Compound; Space group; System; experiment; Theory; Remark; Result
Ca1 Cl6 Rh1; R3̄m; -; -; PBEsol; doubtful; volume 30.0 Å³ per atom
Fe1 I4 Li1; I4̄; -; -; HLE17; not the ground state; largest spin moment on one atom 3.591 μB
Ba1 Cu2 O4 Se2 Sr3; I4mm; -; -; LDA; -; calculated band gap 0.00 eV
C40 CrSi₂; P6₂22; -3.6% uniaxial strain along [0001]; CrSi2 (P6222): highest zone-centre phonon = 456 cm⁻¹ (the highest Raman-active mode, at 295 K, by Raman spectroscopy, on a single crystal); r²SCAN; without LO-TO splitting; highest zone-center phonon frequency 525 cm⁻¹
Hf2 O1 Ti2; P4/mmm; -1% uniaxial strain along [110]; -; r²SCAN; -; "density of states within about 0.2 eV of the Fermi level 0.732 states/eV per atom; energy relative to the unstrained cell 1.239 meV/atom; uniaxial stress, positive in tension -2.335 GPa"
Ag1 Au1 In4; P4/mmm; -; -; LAK; -; density of states within about 0.2 eV of the Fermi level 0.326 states/eV per atom
Ge5 Pb1; P4̄m2; -; -; PET-OMAD-S (machine-learned potential); "metallic, and in good metals electrons carry most of the heat; the lattice part leaves out scattering by electrons, so may be too high"; "lowest optical phonon at the zone centre (negative if imaginary) 25.26 cm⁻¹; mean lattice thermal conductivity at 300 K 6.073 W/(m K); lattice thermal conductivity across the c axis at 300 K 7.542 W/(m K); lattice thermal conductivity along the c axis at 300 K 3.136 W/(m K); mean lattice thermal conductivity at 300 K with a single isotope of each element 6.305 W/(m K)"
Al8 Ca1 Cd1 O14; C2; -; -; PBEsol; -; bulk modulus 127 GPa
Ca2 Pb1 Se2 Sr1 Te2; P2/m; -; -; r²SCAN; -; "mean electronic relative permittivity 6.698; long-wavelength refractive index (mean over directions) 2.588"
Ag1 Cu1 P1 S4; I4̄; -4.5% biaxial strain in the (001) plane; -; r²SCAN+rVV10; -; "density of states within about 0.2 eV of the Fermi level 0.905 states/eV per atom; energy relative to the unstrained cell 7.471 meV/atom; mean in-plane stress, positive in tension -0.773 GPa"
Ba2InBiO6; R-3; -; -; HSE06; doubtful; hole mass (harmonic mean over directions) 0.616 m_e
Ag1 Er1 Te2; R3̄m; -; -; MACE-MPA-0 (machine-learned potential); -; "shear modulus (Hill average) 9.33 GPa; Young's modulus (Hill average) 26.13 GPa; elastic constant C11 75.58 GPa; elastic constant C12 32.52 GPa; elastic constant C13 30.76 GPa; elastic constant C33 56.65 GPa"
Co1 Pt7; I4/mmm; -; -; PBEsol; -; "density of states within about 0.2 eV of the Fermi level 1.399 states/eV per atom; spin polarisation near the Fermi level -24.01 %; shear modulus (Hill average) 93.01 GPa; Young's modulus (Hill average) 251.0 GPa; elastic constant C11 370.8 GPa; elastic constant C12 238.7 GPa"
Au1 Pd1 Pt2 Sr8; P1̄; -; -; PBEsol; -; "density 5.040 g/cm³; mean distance to the nearest neighbour 2.969 Å; lattice constant a 8.231 Å; lattice constant b 8.235 Å; lattice constant c 8.705 Å; mean distance from Pd to its 6 nearest neighbours 2.999 Å"
MgCdMo2N4; P-3m1; -; -; EV93; -; density of states within about 0.2 eV of the Fermi level 0.066 states/eV per atom
AlBN2; P-4m2; -; -; HSE06; -; calculated smallest direct gap 4.512 eV